Crystal & Space group & System & expt. & Functional & Remark & Result \\
\hline
BiSbSeTe2 & P2_1/m, #11 & - & - & PBE+D3(BJ) & - & a 7.386 Å; b 4.261 Å; lattice parameter c 10.15 Å; density ρ 7.128 g/cm3; average nearest-neighbor distance 2.902 Å; angle β between the conventional lattice vectors a and c 104.1 deg \\
CuPt-ordered InP0.5As0.5 & - & Ru substituting for In (next to 3 As and 1 P), substituted fraction x = 1/14 & - & r2SCAN meta-GGA & - & a 4.219 Å; lattice parameter c 20.71 Å; mean dopant–neighbour distance over the 4 closest atoms 2.343 Å; relative variation of the volume per atom -1.691 % \\
tin sulfide (SnS2) & I4_1/amd, #141 & In substituting for Sn, substituted fraction x = 1/8 & - & DFT (PBE) & - & a 7.455 Å; lattice parameter c 10.59 Å; mean dopant–neighbour distance over the 6 closest atoms 2.654 Å; relative variation of the volume per atom 0.338 % \\
AlSb & P3m1 & under +2.25% of biaxial strain in the (0001) plane & - & DFT-LDA & - & a 4.418 Å; lattice parameter c 7.041 Å \\
intermetallic Au3Cu3Sn2 & Amm2, #38 & Zn substituting for Au (site 2 of 2), 16.7% Zn-doped & - & DFT (PBEsol) & - & a 4.216 Å; b 6.116 Å; lattice parameter c 10.25 Å; mean dopant–neighbour distance over the 12 closest atoms 2.850 Å; relative variation of the volume per atom -0.042 % \\
lacunar spinel Mo4GaS8 & F-43m, #216 & - & a = 9.73 Å (single crystal, X-ray diffraction) & DFT (PBE) & - & a 9.814 Å; density ρ 4.989 g/cm3; average nearest-neighbor distance 2.336 Å; minimum nearest-neighbour distance 2.312 Å \\
ordered Sn0.125Si0.875C & Pm, #6 & - & - & DFT (PBE) & - & a 5.479 Å; b 3.159 Å; lattice parameter c 10.36 Å \\
GeSiCSn & R3m, #160 & - & - & DFT (PBE) & - & a 3.770 Å; lattice parameter c 18.58 Å; density ρ 5.041 g/cm3; average nearest-neighbor distance 2.114 Å; minimum nearest-neighbour distance 1.902 Å \\
A15 Nb3Ge & - & Ga substituting for Ge, substituted fraction x = 1/8 & - & r2SCAN meta-GGA & - & a 5.146 Å; mean dopant–neighbour distance over the 12 closest atoms 2.894 Å; relative variation of the volume per atom 0.121 % \\
ordered InSe0.5S0.5 & P-6m2, #187 & Te substituting for Se, substituted fraction x = 1/8 & - & PBE+D3(BJ) & - & a 3.960 Å; lattice parameter c 16.60 Å; mean dopant–neighbour distance over the 3 closest atoms 2.791 Å; relative variation of the volume per atom 1.415 % \\
CsHg2 & Fd-3m & Rb substituting for Cs, 1 in 8 & - & r2SCAN meta-GGA & - & a 9.498 Å; mean dopant–neighbour distance over the 16 closest atoms 3.921 Å; relative variation of the volume per atom -1.052 % \\
intermetallic In7Bi & P-6m2, #187 & Pb substituting for In (site 3 of 3), 4.76% Pb-doped & - & DFT (PBEsol) & doubtful: differences from other cells or methods may come from unequal k-meshes, smearings or other settings & a 6.772 Å; lattice parameter c 5.392 Å; mean dopant–neighbour distance over the 12 closest atoms 3.377 Å; relative variation of the volume per atom 0.889 % \\
ordered Hf0.25Ti0.75Si2 & C2, #5 & - & - & DFT (PBEsol) & - & a 3.555 Å; b 13.63 Å; lattice parameter c 7.152 Å \\
ordered HgS0.5Se0.5 & P3m1, #156 & - & - & DFT (PBE) & - & a 4.336 Å; lattice parameter c 21.30 Å \\
Mo3ReS8 & Pmm2 & Br substituting for S (site 1 of 4), 12.5% Br & - & PBE+D3(BJ) & - & a 3.147 Å; b 12.36 Å; lattice parameter c 5.455 Å; mean dopant–neighbour distance over the 3 closest atoms 2.660 Å; relative variation of the volume per atom 2.945 % \\
intermetallic CoCu5 & P-3m1, #164 & Pd substituting for Cu (site 1 of 3), 20% Pd-doped & - & DFT (PBEsol) & - & a 2.572 Å; lattice parameter c 12.41 Å; mean dopant–neighbour distance over the 12 closest atoms 2.599 Å; relative variation of the volume per atom 6.654 % \\
intermetallic PbBi & P4/mmm, #123 & - & - & DFT (PBEsol) & - & a 3.452 Å; lattice parameter c 5.086 Å; density ρ 11.40 g/cm3; average nearest-neighbor distance 3.452 Å; minimum nearest-neighbour distance 3.452 Å \\
cubic Laves phase SrPd2 & Fd-3m & Ba substituting for Sr, 25% Ba & - & DFT (PBEsol) & - & a 7.815 Å; mean dopant–neighbour distance over the 16 closest atoms 3.288 Å; relative variation of the volume per atom 1.313 % \\
Ta & Im-3m & Hf substituting for Ta, 1.85% Hf & - & r2SCAN meta-GGA & - & a 3.312 Å; mean dopant–neighbour distance over the 8 closest atoms 2.934 Å; relative variation of the volume per atom 0.339 % \\
WMo3Se2Te6 & P3m1 & As substituting for Te (site 4 of 6), 1 in 18 & - & rev-vdW-DF2 & - & a 3.474 Å; lattice parameter c 27.27 Å; mean dopant–neighbour distance over the 3 closest atoms 2.542 Å; relative variation of the volume per atom -1.302 % \\
lithium strontium antimonide (LiSrSb) & Pnma, #62 & Se substituting for Sb, substituted fraction x = 1/8 & - & r2SCAN meta-GGA & - & a 8.003 Å; b 4.803 Å; lattice parameter c 8.467 Å; mean dopant–neighbour distance over the 10 closest atoms 3.284 Å; relative variation of the volume per atom -1.771 % \\
SrIr2 & Fd-3m & Cu substituting for Ir, 1 in 16 & - & DFT (PBE) & - & a 7.748 Å; mean dopant–neighbour distance over the 6 closest atoms 2.775 Å; relative variation of the volume per atom -0.107 % \\
intermetallic Ti5Ga4 & P6_3/mcm, #193 & Hf substituting for Ti (14-fold site), 10% Hf-doped & - & DFT (PBEsol) & - & a 7.817 Å; lattice parameter c 5.380 Å; mean dopant–neighbour distance over the 14 closest atoms 2.934 Å; relative variation of the volume per atom 1.918 % \\
Ti2CuAl & Pmmm & - & - & DFT (PBEsol) & - & a 2.880 Å; b 3.872 Å; lattice parameter c 5.279 Å \\
Fe2AlB2 MAB phase & - & - & a = 2.925, b = 11.033, c = 2.868 Å (neutron powder diffraction, on the paper's own axes) & DFT (PBEsol) & - & a 2.894 Å; b 11.00 Å; lattice parameter c 2.795 Å \\
Cd5HgS2Se4 & P3m1, #156 & In substituting for Cd (site 4 of 5), 20% In-doped & - & DFT (PBE) & - & a 4.373 Å; lattice parameter c 21.43 Å; mean dopant–neighbour distance over the 4 closest atoms 2.723 Å; relative variation of the volume per atom 2.974 % \\
MnZn & Pm-3m & - & a = 3.07 Å (diffraction) & DFT (PBEsol) & - & a 2.941 Å; density ρ 7.852 g/cm3; average nearest-neighbor distance 2.547 Å; minimum nearest-neighbour distance 2.547 Å \\
sodium niobium oxide (NaNbO3) & R3c, #161 & Li substituting for Na, substituted fraction x = 1/8 & - & DFT-LDA & - & a 5.397 Å; lattice parameter c 13.60 Å; mean dopant–neighbour distance over the 6 closest atoms 2.238 Å; relative variation of the volume per atom -0.919 % \\
ordered GaSe0.625S0.375 & P3m1, #156 & Si substituting for Ga (site 7 of 8), substituted fraction x = 1/24 & - & PBE+D3(BJ) & - & a 3.712 Å; lattice parameter c 31.34 Å; mean dopant–neighbour distance over the 4 closest atoms 2.386 Å; relative variation of the volume per atom -0.700 % \\
barium titanium telluride (BaTiTe3) & P6_3/mmc, #194 & - & - & r2SCAN meta-GGA & - & a 7.688 Å; lattice parameter c 6.370 Å; density ρ 5.786 g/cm3; average nearest-neighbor distance 2.990 Å; avg. distance from Ba to its 12 NNs 3.847 Å \\
ordered In0.2Ga0.6Al0.2As & Imm2, #44 & Si substituting for As (site 5 of 5), 20% Si-doped & - & DFT (PBE) & - & a 4.084 Å; b 4.082 Å; lattice parameter c 29.48 Å; mean dopant–neighbour distance over the 4 closest atoms 2.471 Å; relative variation of the volume per atom -0.900 % \\
ordered Sn0.375Si0.125Ge0.5 & P-43m, #215 & - & - & DFT-LDA & - & a 5.915 Å \\